AlTe in R-3m
functional: r2SCAN+D3(BJ)
calculated lowest direct band-gap energy E$_{dir}$: 2.042 eV

InGa6P7 in I-4m2, on the lattice of InGa6As7
functional: HSE06
calculated lowest direct band-gap energy E$_{dir}$: 1.538 eV

palmierite-type Ba$_3$P$_2$O$_8$
functional: MN12-SX
calculated lowest direct band-gap energy E$_{dir}$: 7.107 eV

AgCd2GaO4 in Pmn21
functional: HSE06
calculated lowest direct band-gap energy E$_{dir}$: 1.506 eV

vanadium dioxyfluoride in Imma, #74
functional: HISS
calculated lowest direct band-gap energy E$_{dir}$: 1.885 eV

CsRbMg$_2$Sb$_2$ in P4mm, #99
functional: DD-RSH-CAM
calculated lowest direct band-gap energy E$_{dir}$: 1.650 eV

Na$_3$In$_2$GaO$_6$ in P$\bar{3}$1m, #162
functional: evGW0@r2SCAN
calculated lowest direct band-gap energy E$_{dir}$: 4.330 eV

double perovskite NaBa$_2$O$_6$I
functional: DD-RSH-CAM
calculated lowest direct band-gap energy E$_{dir}$: 6.683 eV

KSnSb in R3m, #160
functional: HSE12s
calculated lowest direct band-gap energy E$_{dir}$: 0.787 eV

lithium metathiogermanate in Cc, #9
functional: GW (G0W0@HSE06)
calculated lowest direct band-gap energy E$_{dir}$: 4.736 eV

bromine monochloride in Cmcm, #63, -0.5% (100) biaxial strain
functional: HSE06+D3
calculated lowest direct band-gap energy E$_{dir}$: 3.353 eV

FrLi$_3$S$_2$ in P$\bar{3}$m1, #164, -2% (10$\bar{1}$0) biaxial strain
functional: HSE06
calculated lowest direct band-gap energy E$_{dir}$: 3.705 eV

In$_2$Ga$_2$Se$_3$Te in Cm, #8, -1% (100) biaxial strain
functional: optB86b-vdW
calculated lowest direct band-gap energy E$_{dir}$: 0.570 eV

MgCd2S3 in Immm
functional: r2SCAN
calculated lowest direct band-gap energy E$_{dir}$: 1.223 eV

CdGaAsSe in R3m, #160
functional: HSE06
calculated lowest direct band-gap energy E$_{dir}$: 1.034 eV

Cd2Al2Se5 in P-3m1
functional: HSE06+D3
calculated lowest direct band-gap energy E$_{dir}$: 1.346 eV

CsNbTeO$_6$ in P312, #149
functional: HSE06
calculated lowest direct band-gap energy E$_{dir}$: 3.514 eV

MgZnSSe in P$\bar{4}$m2, #115, +1% (001) biaxial strain
functional: r2SCAN0
calculated lowest direct band-gap energy E$_{dir}$: 4.229 eV

3C-silicon carbide
functional: GFN1-xTB (tight binding)
calculated lowest direct band-gap energy E$_{dir}$: 3.830 eV
measured: smallest direct gap = 6.0 eV (3C, 298 K)

HfS3 in P21/m, +3% uniaxial strain along [010]
functional: SOGGA11-X
calculated lowest direct band-gap energy E$_{dir}$: 3.887 eV
measured: HfS3 (monoclinic ZrSe3-type, P21/m): smallest direct gap = 2.3 eV (nanostructure, UV-vis-NIR absorption)

CsCuC$_2$ in P4$_2$/mmc, #131
functional: RS-DDH
calculated lowest direct band-gap energy E$_{dir}$: 3.921 eV

HgGeS in P3m1, -2.4% biaxial strain in the (0001) plane
functional: r2SCAN+rVV10
calculated lowest direct band-gap energy E$_{dir}$: 1.159 eV

Ga$_5$Al$_3$TeSe$_7$ in P3m1, #156, -1.5% (0001) biaxial strain
functional: LDA
calculated lowest direct band-gap energy E$_{dir}$: 0.435 eV

iodine monobromide in P2$_1$/c, #14, at 4 gigapascals
functional: DD-r2SCANH
calculated lowest direct band-gap energy E$_{dir}$: 1.755 eV